Computed values

Q: What does r2SCAN+U give for the Rb2Ni(H2P2O7)2·2H2O(100) surface (space group P-1, no. 2) (top layer O, then H, from the bulk band edges)?
A: The IP is 6.74 eV.

Q: What does r2SCAN meta-GGA give for the SrRhTeO6(10-11) surface (space group P312, no. 149) (top layer 2 O, then Rh, from the bulk band edges)?
A: The IP is 5.53 eV.

Task: estimate the r2SCAN+U result for the Ca2CrHfO6(001) surface (space group P21/c, no. 14) (top layer 2 O, then CrHf, from the bulk band edges).
Answer: IP 5.59 eV

Task: estimate the r2SCAN+U result for the CaFe3O5(130) surface (space group Cmcm, no. 63) (top layer CaO, then 2 O, from the bulk band edges).
Answer: IP 3.99 eV

Q: What does r2SCAN meta-GGA give for the ordered Hg0.5Cd0.25Zn0.25S(110) surface (space group I-42m, no. 121) (top layer CdZnS2, then S, from the bulk band edges)?
A: The IP is 5.90 eV.

Task: estimate the r2SCAN+U result for the LaMn2O5(010) surface (space group Pbam, no. 55) (top layer 2 O, then La, from the bulk band edges).
Answer: IP 6.77 eV

Q: What does HSE06 hybrid DFT give for the ramsdellite titania(001) surface (space group Pnma, no. 62) (top layer O, then O and Ti, from the bulk band edges)?
A: The IP is 8.59 eV.
Experiment gives TiO2 (P42/mnm) an ionisation energy of 7.36 eV (single crystal, (001) face, photoelectron spectroscopy).

Q: What does HSE06 hybrid DFT give for the (001) surface of SnBrCl (space group Pnma) (ending in Br over Sn, from the bulk band edges)?
A: The IP is 7.08 eV.

Task: estimate the r2SCAN meta-GGA result for the (102) surface of chalcopyrite CuGaSe2 (space group I-42d) (ending in CuGaSe2 over CuGaSe2, from the bulk band edges).
Answer: IP 5.03 eV

Task: estimate the r2SCAN meta-GGA result for the mercury hydroxyfluoride(100) surface (space group P212121, no. 19) (top layer H, then O, F and 2 Hg, from the bulk band edges).
Answer: IP 6.93 eV

Q: What does r2SCAN meta-GGA give for the (11-23) surface of β-LaSc3(BO3)4 (space group R32) (ending in 2 O over B, half a plane of Sc, half a plane of O, half a plane of O, Sc, half a plane of B, O, half a plane of O and O, from the bulk band edges)?
A: The IP is 6.65 eV.

Task: estimate the HSE06 hybrid DFT result for the MnAlF5(001) surface (space group Cmcm, no. 63) (top layer half a layer of Mn, then 2 F, from the bulk band edges).
Answer: IP 8.41 eV